compound; symmetry; case; functional; remark; result; expt.
NbV2C; Cmcm; -; AM05; doubtful: it includes the strain energy of another functional's geometry; E_form -0.40 eV/atom; -
orthorhombic cesium silver chloride (CsAg₂Cl₃); Immm, #71; -; GAM; -; B0 23 GPa; -
trigonal Tl₂Ga₂S₃Te; P3m1, #156; -; rVV10; -; minimum optical phonon frequency ω_min at the Γ point (imaginary modes negative) 16.00 1/cm; -
orthorhombic MgIr₃ intermetallic; Imm2, #44; pressurized to 12 GPa; HSE06 hybrid DFT; -; minimum optical phonon frequency ω_min at the Γ point (imaginary modes negative) 128.3 1/cm; -
CrMo2Si; Ama2; -; GGA-PBEsol; -; "electronic density of states near the Fermi level (within about 0.4 eV) 0.580 states/eV per atom; shear modulus (VRH average) 141.1 GPa; isotropic Young's modulus in the Voigt–Reuss–Hill (VRH) scheme 359.4 GPa; ω_max(Γ) of the simulation cell 386.6 1/cm; alloy formation enthalpy from the Pm3̄n parent compounds Mo₃Si and Cr₃Si 49.34 meV atom⁻¹; νH 0.274"; -
orthorhombic magnesium cadmium sulfide (Mg₂Cd₃S₅); Imm2, #44; -; HSE06 hybrid DFT; -; computed electronic band gap 2.76 eV; -
Sn3Pb3S2Se4; C2; -; r2SCAN meta-GGA; -; atomic volume 27.8 Å^3/atom; -
rhombohedral strontium barium bromide (SrBaBr₂); R3̄m, #166; fixed SrCaBr₂ cell; r2SCAN meta-GGA; -; "mean NN distance 3.072 Å; average Ba-site bond length (2 nearest neighbors) 3.231 Å"; -
orthorhombic PbMg₂ZnSeTe₃; Amm2, #38; -; GGA-PBEsol; -; atomic volume 26.1 Å^3/atom; -
orthorhombic AgAl₃ intermetallic; Cmcm, #63; -; EAM (force field); -; atomic volume 16.7 Å^3/atom; -
hexagonal manganese selenide (MnSe₂); P6₃/mmc, #194; fixed VSe₂ cell; GGA-PBEsol; -; "electronic density of states near the Fermi level (within about 0.2 eV) 0.772 states/eV per atom; spin polarisation of the electronic states near the Fermi level -18.13 %; max. atomic spin moment ms 3.020 μB"; unstrained MnSe2 (pyrite, Pa-3): ordered moment 5 μB (for Mn)
rhombohedral Sn₃Si₄C₃; R3m, #160; under biaxial strain of +3% in the (0001) plane; GGA-PBEsol; -; minimum optical phonon frequency ω_min at the Γ point (imaginary modes negative) 39.00 1/cm; -
cubic titanium tantalum nitride (Ti₃TaN); Pm3̄m, #221; -; HSE06 hybrid DFT; -; B0 195 GPa; -
orthorhombic Si₅C₃; Amm2, #38; -; GGA-PBEsol; -; "unit cell dimension a 2.777 Å; lattice parameter b 7.054 Å; lattice parameter c 9.968 Å; crystallographic density Dx 3.001 g/cc; mean NN distance 1.821 Å; shortest Si–neighbor distance in the first coordination shell 1.822 Å"; -
zinc-blende GaN; F4̄3m, #216; -; r2SCAN meta-GGA; -; atomic volume 11.4 Å^3/atom; GaN (P63mc): volume 11.52 Å³/atom (diffraction)
trigonal hafnium zirconium platinum sulfide (HfZrPtS₆); P3m1, #156; -; r²SCAN+rVV10; -; average electron effective mass 0.64 m0; -
orthorhombic Ta₂Co₃Ru₃ intermetallic; Fmmm, #69; -; r2SCAN meta-GGA; -; Ru–neighbour distance averaged over the 12 closest atoms 2.652 Å; -
rhombohedral VFe₄AlSn₂ intermetallic; R3̄m, #166; -; PET-OMat-S (machine-learned potential); -; "c44 78.44 GPa; νH 0.302; longitudinal sound velocity vl (polycrystalline) 5.912 km s⁻¹; S-wave velocity of the polycrystalline material 3.150 km s⁻¹; Debye temperature from elastic constants 442.4 K"; -
orthorhombic Ni₅Al₃ intermetallic; Cmmm, #65; biaxially strained by +2% in the (100) plane, cell otherwise fixed; HSE06 hybrid DFT; -; computed electronic band gap 0.00 eV; -
monoclinic Cu₂ZnGeSeS₂Te; Cm, #8; -; r2SCAN meta-GGA; -; "crystallographic density Dx 5.215 g/cc; mean NN distance 2.346 Å; unit cell dimension a 7.911 Å; lattice parameter b 7.754 Å; lattice parameter c 6.802 Å; ∠(a, c) of the conventional cell 125.1 degrees"; -
hexagonal CrIr₅ intermetallic; P6̄2m, #189; -; r2SCAN meta-GGA; without LO-TO splitting; highest phonon wavenumber at q = 0 (without LO–TO splitting) 240 1/cm; -
rhombohedral indium gallium aluminum nitride (InGaAl₃N₅); R3m, #160; under biaxial strain of -1.5% in the (0001) plane; r2SCAN meta-GGA; -; atomic volume 11.3 Å^3/atom; -
SrCa4CdSe6; C2/m; -3.6% biaxial strain in the (010) plane, other dimensions held; r2SCAN meta-GGA; without LO-TO splitting; highest phonon wavenumber at q = 0 (without LO–TO splitting) 255 1/cm; -
cubic MgY₂Ag intermetallic; Fm3̄m, #225; -; GGA-PBEsol; -; atomic volume 24.6 Å^3/atom; -
tetragonal cadmium gallium oxide (CdGa₂O₄); P4̄2m, #111; -; B3LYP; -; computed min. direct gap 3.272 eV; CdGa2O4 (Fd-3m): band gap 3.5 eV (powder, diffuse reflectance)
cubic MgPdCuGa intermetallic; F4̄3m, #216; -; SG4; -; minimum optical phonon frequency ω_min at the Γ point (imaginary modes negative) 111.7 1/cm; -
tetragonal Zn₂AsBr; I4̄2d, #122; -; HSEsol; -; computed electronic band gap 2.04 eV; -
Al2PbBr6; R3; on the lattice of Ga2PbBr6; PET-OMat-S+D3(BJ) (machine-learned potential); -; minimum optical phonon frequency ω_min at the Γ point (imaginary modes negative) 25.90 1/cm; -
tetragonal Sr₂Li₂CoO₂S₂; I4/mmm, #139; -; PBEsol+SOC; -; magnetization M 0.21 μB/atom; -
hexagonal Ag₃In intermetallic; P6₃/mmc, #194; fixed Pd₃In cell; HSEsol+SOC; -; computed electronic band gap 0.00 eV; -
CdZn4S3Te2; R3m; +0.75% biaxial strain in the (11-20) plane; HISS; -; computed electronic band gap 1.58 eV; -
trigonal lanthanum copper indium oxide (LaCu₂InO₄); P3̄m1, #164; -; vdW-DF-C09; -; "c33 240.0 GPa; c44 7.72 GPa; νH 0.412; longitudinal sound velocity vl (polycrystalline) 5.030 km s⁻¹; S-wave velocity of the polycrystalline material 1.944 km s⁻¹; Debye temperature from elastic constants 260.0 K"; -